Simulation summary

| formula | symmetry | system | method | remark | result | observed |
|---|---|---|---|---|---|---|
| tetragonal Ca₁₀CuAg intermetallic | I4/mmm, #139 | +2.4% biaxial strain in the (110) plane, other dimensions held | PET-OMat-S (machine-learned potential) | - | lowest optical phonon at the zone centre (negative if imaginary) 43.15 cm⁻¹ | - |
| Zr2Zn3Si | Pmm2 | on the lattice of Zr2Zn3Ga | HSE12s | - | density of states within about 0.2 eV of the Fermi level 0.412 states/eV per atom | - |
| monoclinic NbSe₃S₈ | C2, #5 | - | rSCAN | doubtful: it includes the strain energy of another functional's geometry | energy of mixing from SeS2 and NbS2 in the C2 structure 239.1 meV/atom | - |
| orthorhombic ordered Mg₀.₅Cd₀.₅As₂ | F222, #22 | - | PET-OMAD-S (machine-learned potential) | - | shear modulus (Hill average) 15.18 GPa; Young's modulus (Hill average) 40.18 GPa; highest zone-centre vibration of the computed cell 289.7 cm⁻¹; energy of mixing from CdAs2 and MgAs2 in the I4122 structure 3.524 meV/atom; Poisson's ratio (Hill average) 0.324; longitudinal speed of sound in a polycrystal 3.417 km/s | - |
| La6AsPSe4 | C2/m | - | hybrid DFT (HSE06) | - | energy of formation -2.12 eV per atom | - |
| rhombohedral lutetium lead iodide (Lu₂PbI₂) | R-3m, #166 | -2.25% biaxial strain in the (0001) plane, other dimensions held | HSE06+D3(BJ) | - | energy relative to the unstrained cell 9.905 meV/atom; mean in-plane stress, positive in tension -2.164 GPa | - |
| zincblende GaN | - | at 3 GPa | Tersoff (force field) | - | volume 11.2 Å³ per atom | GaN (P63mc) at ambient pressure: volume = 11.52 Å³/atom (diffraction) |
| triclinic In₅SnSb₃Te | P1, #1 | -2.4% uniaxial strain along [010] | DFT (r2SCAN) | - | longest distance from Sb to its first shell of neighbours 2.846 Å; mean transverse strain 0.714 % | - |
| orthorhombic lanthanum scandium silicide (La₂ScSi₂) | Immm, #71 | - | DFT (r2SCAN) | - | electron-phonon coupling constant λ 0.382; electrons' mean free path at 300 K 3.902 nm | - |
| rhombohedral SrS₂O₆ | R3, #146 | - | DFT (PBEsol) | doubtful: it includes the strain energy of another functional's geometry | energy of formation -1.83 eV per atom | - |
| hexagonal yttrium magnesium boride (YMgB₄) | P6/mmm, #191 | 1 + 1 superlattice | HISS | - | volume 10.7 Å³ per atom | - |
| monoclinic In₂PbCl₂Br₂ | C2/m, #12 | - | rVV10 | - | lattice constant a 15.95 Å; lattice constant b 4.309 Å; lattice constant c 7.421 Å; density 4.732 g/cm³; mean distance to the nearest neighbour 3.010 Å; β of the conventional cell 113.2 ° | - |
| hexagonal magnesium tantalum boride (MgTa₃B₈) | P6/mmm, #191 | - | DFT (PBEsol) | - | volume 9.2 Å³ per atom | - |
| tetragonal CoNiGa₂ intermetallic | P4/mmm, #123 | - | DFT (PBEsol) | - | volume 11.7 Å³ per atom | - |
| NaInBr4 | I-4 | - | DFT (PBEsol) | without LO-TO splitting | top optical phonon 226 cm⁻¹ | - |
| orthorhombic LuGeNO₂ | Imma, #74 | - | MACE-MPA-0 (machine-learned potential) | - | energy of formation -1.88 eV per atom | - |
| Al2O3 | Cmc21 | - | DFT (r2SCAN) | - | volume 13.1 Å³ per atom | Al2O3 (R-3c): volume = 8.49 Å³/atom (diffraction) |
| cubic Na₃AgCl₃Br | Pm-3m, #221 | - | DFT (PBEsol) | - | mean electron mass 0.33 electron masses | - |
| Cs2NaGaBr6 | Fm-3m | - | r2SCAN+D3(BJ)-ATM | - | static permittivity 7.8 | - |
| hexagonal ordered Cd₂PdGa₀.₅Al₀.₅ | P-6m2, #187 | - | hybrid DFT (HSE06) | doubtful: it includes the strain energy of another functional's geometry | energy of formation -0.43 eV per atom | - |
| NaAuAl2Se4 | I-4 | - | N12 | - | hole mass (harmonic mean over directions) 1.454 m_e; highest zone-centre vibration of the computed cell 358.5 cm⁻¹ | - |
| hexagonal WSi₂ | P6₂22, #180 | +2% biaxial strain in the (10-10) plane | DFT (PBEsol) | - | lowest optical phonon at the zone centre (negative if imaginary) 143.1 cm⁻¹ | - |
| Ba2GeS2Se2 | P21/m | - | BEEF-vdW | - | volume 30.8 Å³ per atom | - |
| CsCl-type TiCo | - | +2% biaxial strain in the (110) plane | hybrid DFT (HSE06) | doubtful | net moment 0.46 μB per atom | - |
| Pb5SSe3Te | I4mm | -2.25% uniaxial strain along [001], other dimensions held | DFT (PBEsol) | without LO-TO splitting | top optical phonon 198 cm⁻¹ | - |
| D019 Fe3Ga | P63/mmc | +1.6% uniaxial strain along [0001] | DFT (PBEsol) | - | density of states within about 0.2 eV of the Fermi level 0.746 states/eV per atom; spin polarisation near the Fermi level 4.31 %; largest spin moment on one atom 2.211 μB; energy relative to the unstrained cell 2.389 meV/atom; uniaxial stress, positive in tension 4.470 GPa | unstrained Fe3Ga (Fm-3m): ordered moment = 2.18 μB (for Fe, 298 K, site D) |
| monoclinic strontium yttrium silver telluride (Sr₂YAgTe₄) | P2/m, #10 | - | DFT (r2SCAN) | - | volume 33.3 Å³ per atom | - |
| H2SeCl | P1 | at 2 GPa | HSE06+D3(BJ) | - | lowest optical phonon at the zone centre (negative if imaginary) 41.20 cm⁻¹ | - |
| orthorhombic TaNi₅ intermetallic | Cmmm, #65 | -0.75% biaxial strain in the (001) plane | hybrid DFT (HSE06) | - | density of states within about 0.2 eV of the Fermi level 0.427 states/eV per atom; energy relative to the unstrained cell 1.239 meV/atom; mean in-plane stress, positive in tension -2.345 GPa | - |
| AgAuSn | I4mm | - | DFT (PBEsol) | doubtful: the k-mesh, or the interpolation on it, may be too coarse | density of states within about 0.2 eV of the Fermi level 0.295 states/eV per atom; mean Fermi velocity 9.914 10⁵ m/s | - |
| 1T-HfSe2 | P-3m1 | +1% uniaxial strain along [0001] | r2SCAN+D3(BJ) | - | lattice constant a 3.743 Å; lattice constant c 6.260 Å; density 7.355 g/cm³; mean distance to the nearest neighbour 2.663 Å; shortest distance from Se to its first shell of neighbours 2.663 Å; longest distance from Se to its first shell of neighbours 2.663 Å | unstrained HfSe2 (C6, P-3m1): a = 3.733, c = 6.146 Å; unstrained HfSe2 (P-3m1): density = 7.46 g/cm³ |
| rhombohedral AgCuAl₂ intermetallic | R3m, #160 | - | HISS | - | density of states within about 0.2 eV of the Fermi level 0.297 states/eV per atom | - |